DFT results

Task: estimate the PBE result for orthorhombic CrPr2C2 (space group No. 62).
Answer: average volume per atom 18.0 A^3/atom

Task: estimate the MACE-MPA-0 (machine-learned potential) result for monoclinic PdPtSi2 (space group No. 11).
Answer: average volume per atom 15.0 A^3/atom

Q: What does PET-MAD-S 1.6 (machine-learned potential) give for cubic SnAuLi2 (space group No. 216)?
A: The average volume per atom is 17.0 A^3/atom.
In experiments on SnAuLi2 (F-43m), the volume is 16.68 Å³/atom (diffraction).

Task: estimate the PBEsol result for monoclinic Sc2AgNaS4 (space group No. 12) (at 1 GPa).
Answer: average volume per atom 18.7 A^3/atom

Task: estimate the CHGNet 0.3.0 (machine-learned potential) result for rhombohedral HfAl2SrO6 (space group No. 155) (at 12 GPa).
Answer: average volume per atom 9.8 A^3/atom

Q: What does rev-vdW-DF2 give for orthorhombic plumbous bromide (PbBr2) (space group No. 64) (+2% biaxial strain in the (001) plane)?
A: The average volume per atom is 36.8 A^3/atom.
Measurements on unstrained PbBr2 (Pnma) find a volume of 30.34 Å³/atom (diffraction).

Q: What does optB88-vdW give for tetragonal Sn3CdO4 (space group No. 99)?
A: The average volume per atom is 19.4 A^3/atom.

Q: What does PBE give for Pt (space group Fm-3m)?
A: The average volume per atom is 15.6 A^3/atom.
In experiments on Pt (Fm-3m), the volume is 15.08 Å³/atom (diffraction).